| Compound | Symmetry | Case | Functional | Remark | Magnetic moment [Bohr magnetons per atom] | measured |
|---|---|---|---|---|---|---|
| RuCo | R-3m | on the lattice of RuIr | r²SCAN | - | 1.51 | - |
| tetragonal VTiO4 | I-4m2, No. 119 | under biaxial strain of +3.6% in the (001) plane, other dimensions fixed | r²SCAN | - | 0.17 | - |
| rhombohedral FeRuTi2O6 | R3, No. 146 | - | AM05 | - | 0.40 | - |
| hexagonal TaCr3Ag2O8 | P63mc, No. 186 | - | PBE+U | - | 0.64 | - |
| cochromite (cobalt chromite) | - | - | LDA | - | 0.43 | saturation moment per atom 0.0257 μB (spinel, 4 K) |
| hexagonal Ga3Ti2Hf3 | P63/mcm, No. 193 | ε_biax = +1.6% in the (0001) plane | GGA-PBE | - | 0.00 | - |
| hexagonal NiMnP | P-62m, No. 189 | - | rev-vdW-DF2 | - | 0.76 | - |
| hexagonal Fe3Li2TeO8 | P63mc, No. 186 | ε_biax = +4.5% in the (0001) plane | PBE+D2 | - | 1.00 | - |
| thortveitite-type Mn2P2O7 | C2/m | +0.5% biaxial strain in the (100) plane | HSE | - | 0.91 | - |
| cubic triiron silicide (Fe3Si) | Pm-3m, No. 221 | - | GGA-PBEsol | - | 1.51 | Fe3Si (Fm-3m): saturation moment per atom 1.2 μB (saturation magnetization) |
| hexagonal CuCo | P-6m2, No. 187 | ε_biax = -0.8% in the (11-20) plane | LDA | - | 0.72 | - |
| orthorhombic Ir3VZr2Si3 | Amm2, No. 38 | - | RPBE | - | 0.16 | - |
| Sr2HfFeO6 | Fm-3m | -1.6% biaxial strain in the (001) plane | r²SCAN | doubtful | 0.20 | - |
| orthorhombic Sc2TiLa3O9 | Cmmm, No. 65 | - | LAK | - | 0.06 | - |
| orthorhombic Rh8Gd2SrB6 | Fmmm, No. 69 | - | PBE+U | - | 0.84 | - |
| tetragonal Ni12FeMn3 | P4/mmm, No. 123 | ε_biax = +3% in the (001) plane | GGA-PBEsol | - | 1.15 | - |